Compound	Space group	System	Functional	Remark	Result	expt.
CsVS3	-	(100) film, about 10 Å thick (on the ordered crystal's own axes), with Se for the outermost S	MS1	-	ionization potential (IP) 4.3 eV	-
rhombohedral Co3Ag3Cu	R3m, #160	-	PET-OMat-S (machine-learned potential)	-	formation enthalpy 0.3 eV/atom	-
tetragonal Hf3Mn2Ag	P4/mmm, #123	(110) surface, d_slab = 6.6 Å	PET-OMat-S (machine-learned potential)	-	E_surf 1.8 J/m^2	-
trigonal Hf3NbAl2	P-3m1, #164	-	PET-MAD-S 1.6 (machine-learned potential)	-	GH 56.90 GPa; Hill-averaged Young's modulus 147.3 GPa; elastic stiffness coefficient c11 208.4 GPa; elastic stiffness coefficient c12 94.02 GPa; elastic stiffness coefficient c13 58.41 GPa; elastic stiffness coefficient c33 233.6 GPa	-
orthorhombic Ga4Se3S	Pmn2_1, #31	neutral Se on the S site (Se(S)), 32-atom host supercell, chemical potentials taken from the elemental phases	PBEsol+D3(BJ)	doubtful: it includes the strain energy of another functional's geometry	E_form 0.4 eV	-
tetragonal lanthanum tantalate	I4_1/a, #88	(001) surface, d_slab = 11.5 Å	vdW-DF2	-	E_surf 0.9 J/m^2	-
trigonal HfSnSSe3	P3m1, #156	neutral S on the Se site (S(Se)) (site 1 of 6), calculated in a cell of 36 atoms	DFT-LDA	-	calculated electronic gap between occupied and empty levels 0.150 eV	-
orthorhombic Ba2WO5	Pnma, #62	Se at the O position (Se(O)) (site 3 of 4), 1 out of 20	r²SCAN+D3(BJ)-ATM	-	calculated largest energy gap near the Fermi level 2.119 eV; calculated electronic gap between occupied and empty levels 2.119 eV	undoped Ba2WO5 (Pnma): band gap 3.9 eV (powder, UV-vis diffuse reflectance)
trigonal Ru2Co	P-3m1, #164	(0001) surface, d_slab = 12.6 Å	PBEsol+SOC	-	E_surf 2.8 J/m^2	-
monoclinic MgCd2Zn2O5	Cm, #8	Ga at the Zn position (Ga(Zn)) (site 2 of 2), 1 out of 6	HSE	-	energy of substitution -0.7 eV	-
tetragonal FePt2Ni	I-4m2, #119	-	AM05	-	calculated band gap Eg 0.0 eV	-
hexagonal YPd2Si	P6_3/mmc, #194	-	r²SCAN	-	volume 18 Å3/atom	-
trigonal CoAuAgSn2	P3m1, #156	(11-20) surface, d_slab = 4.3 Å	DFT-LDA	-	N(E) within ~0.2 eV of EF 0.706 states/eV per atom; maximum local spin moment 0.381 μB	-
D022 niobium trialuminide	I4/mmm, #139	In at the Al position (In(Al)) (site 2 of 2), 3.7% In-doped	GGA-PBEsol	-	N(E) within ~0.4 eV of EF 0.182 states/eV per atom	-
Fe3SnGe	-	(10-11)-oriented film, ca. 8 Å thick, in the ordered crystal's own setting, outermost Fe sites occupied by Os	PBEsol+DMFT	-	calculated band gap Eg 0.0 eV	-
monoclinic TiRu2IrCo4	C2/m, #12	Rh at the Co position (Rh(Co)) (site 1 of 3), 1 out of 16	r²SCAN	-	N(E) within ~0.4 eV of EF 1.168 states/eV per atom	-
Ga2TeSe	P-6m2	neutral Ga vacancy (next to 1 Ga and 3 Se), 32-atom cell, from the pure elements	PET-OMat-S+D3(BJ) (machine-learned potential)	-	E_form 2.5 eV	-
tetragonal CoAu2Zn5	I4/mmm, #139	(100) surface, d_slab = 9.8 Å	r²SCAN+rVV10	-	WF 4.7 eV	-
Ti3FeAl3Si2	P-62m	V substituting for Ti, 5.56% V	GGA-PBEsol	-	N(E) within ~0.4 eV of EF 0.767 states/eV per atom	-
tetragonal Ca3Cu	P4/mmm, #123	Zr at the Ca position (Zr(Ca)) (12-fold site), 1 out of 24	r²SCAN	-	a-axis lattice constant 3.620 angstrom; lattice parameter c 9.451 angstrom; average distance from the impurity site to the 12 nearest atoms 3.737 angstrom; ΔV/V (per-atom volumes) -2.764 %	-
hexagonal Pd3In	P6_3/mmc, #194	(0001) surface, d_slab = 11.3 Å	MS-PBEl	doubtful: it includes the strain energy of another functional's geometry	E_surf 1.2 J/m^2	-
BaRu2O8	C2/m	(110) surface, 14.1 Å film	GGA-PBEsol	-	WF 5.6 eV	-
GaAl4P2As3	I-4m2	-	PET-MAD-S 1.6 (machine-learned potential)	without LO-TO splitting	highest phonon wavenumber at q = 0 (without LO–TO splitting) 438 1/cm	-
monoclinic Si5Ge4Sn	Cm, #8	neutral Ge vacancy defect (v(Ge)) (next to 1 Ge, 2 Si and 1 Sn), calculated in a cell of 30 atoms	r²SCAN+rVV10	-	calculated electronic gap between occupied and empty levels 0.000 eV	-